Computed values

At the PBEsol level, MgRuZn (space group Imma) shows a polycrystalline P-wave velocity of 5.542 km s⁻¹, a polycrystalline shear wave velocity of 2.947 km s⁻¹ and an elastic-constant Debye temperature T$_{D}$ of 393.1 K.

According to PET-OMAD-S (machine-learned potential), Al$_{3}$NPAs (space group P3m1, #156) ((11$\bar{2}$0) biaxial strain, ε = -0.5%) has an average volume per atom of 17.5 A^3/atom.

According to CHGNet 0.3.0 (machine-learned potential), ordered Pd$_{2}$In$_{0.5}$Ga$_{0.5}$Al$_{2}$ (space group C2/m, #12) (remark: doubtful: it relaxed to a cell whose proportions differ from the given one's by over 8%) has an average volume per atom of 17.2 A^3/atom.

In the lab, unstrained Ba2As (I4/mmm) shows a volume of 38.07 Å³/atom (diffraction). At the MACE-MPA-0 (machine-learned potential) level, Ba2As (space group I4/mmm) (+3% biaxial strain in the (100) plane) shows an average volume per atom of 40.5 A^3/atom.

Experiment gives unstrained AgCNS (Pnnm) a volume of 20.16 Å³/atom (diffraction). At the LDA level, AgCNS (space group Pnnm, #58) ((001) biaxial strain, ε = -0.75%) shows an average volume per atom of 18.2 A^3/atom.

According to MACE-MPA-0 (machine-learned potential), PdP$_{2}$O$_{6}$ (space group Pmna, #53) ([100] axis strained uniaxially by +1.5%) has an energy difference ΔE with respect to the unstrained lattice of 0.975 meV/atom and a uniaxial stress (+ tensile, − compressive) of 1.384 GPa.

At the r2SCAN+SOC level, Lu$_{2}$NS (space group R3m, #160) shows a ΔH$_{f}$ of -2.03 eV atom⁻¹.

According to r²SCAN, In$_{2}$AlAs$_{2}$P (space group Cm, #8) has an average of the 4 shortest interatomic distances from the P site of 2.512 Å.

According to optB88-vdW, MoGeSi (space group C2/c, #15) has an average volume per atom of 15.0 A^3/atom.

According to r²SCAN, LuCuCd (space group P6$_{3}$/mmc, #194) has a density of 9.782 g/cm3, an average distance from each atom to its closest neighbor of 2.791 Å, an a of 4.560 Å, a lattice parameter c of 6.616 Å and an average of the 10 shortest interatomic distances from the Cd site of 2.986 Å.

At the HSE12s level, Sc$_{2}$HfIr$_{2}$ (space group P$\bar{3}$m1, #164) shows a computed band gap E$_{g}$ of 0.00 eV.

According to HISS, In$_{2}$ZnHfN$_{4}$ (space group Pm, #6) has a computed band gap E$_{g}$ of 2.38 eV.

According to r²SCAN, ordered Sr$_{0.25}$Ca$_{0.75}$Hg$_{2}$ (space group Cm, #8) (remark: doubtful) has a DOS near E$_{F}$ (about ±0.4 eV) of 0.482 states/eV per atom and a highest Γ-point phonon frequency of the simulation cell of 188.6 cm⁻¹.

According to r²SCAN, BaPtAl$_{2}$ (space group R$\bar{3}$m, #166) has an average volume per atom of 24.9 A^3/atom.

According to r²SCAN, Y$_{6}$BiO$_{12}$ (space group R$\bar{3}$, #148) ([0001] axis strained uniaxially by -2.4%) has a lowest zone-centre optic mode frequency (negative when imaginary) of 126.8 cm⁻¹.

At the PBEsol level, Ag₂ZnTiTe₄ (space group I-4, #82) shows a CBM effective mass of 0.59 mₑ.

At the r²SCAN level, open-framework silicon (Si24) ((010) biaxial strain, ε = +0.5%) shows an energy difference ΔE with respect to the unstrained lattice of 0.622 meV/atom and a mean in-plane stress (negative in compression) of 0.906 GPa.

According to r²SCAN, rutile molybdenum dioxide has a DOS near E$_{F}$ (about ±0.2 eV) of 0.205 states/eV per atom, a spin polarization P close to the Fermi level of 100 % and a largest local magnetic moment (spin contribution) of 1.364 μ_B.

At the r2SCAN+D4 level, Sr3CuAg2As3 (space group R32) shows a DOS near E$_{F}$ (about ±0.2 eV) of 0.131 states/eV per atom.

According to r²SCAN, vanadium monoselenide (VSe) (space group P6$_{3}$/mmc, #194) ([0001] axis strained uniaxially by -2%) (remark: not the ground state) has a net spin moment of 1.49 μ_B/atom.

According to r²SCAN, Ca₆STeSe₄ (space group C2/m, #12) has an orientationally averaged effective hole mass (harmonic average) of 0.467 mₑ.

At the PBE0 level, BaGa$_{2}$Se$_{2}$Te$_{2}$ (space group Cccm, #66) shows a computed direct band gap of 2.672 eV.

According to HSE06, ordered Sn$_{0.5}$Si$_{0.5}$O$_{2}$ (space group I$\bar{4}$, #82) has an a of 5.315 Å, a lattice parameter c of 7.833 Å, a density of 3.164 g/cm3, an average distance from each atom to its closest neighbor of 1.672 Å, a minimum first-shell distance around O of 1.621 Å and a longest O–X distance (X = first-shell neighbor) of 1.621 Å.

According to rev-vdW-DF2, Pt$_{6}$SnPb$_{5}$ (space group R32, #155) ((0001) biaxial strain, ε = -1.5%) has a DOS near E$_{F}$ (about ±0.4 eV) of 0.474 states/eV per atom, an energy difference ΔE with respect to the unstrained lattice of 5.195 meV/atom and a mean in-plane stress (negative in compression) of -2.552 GPa.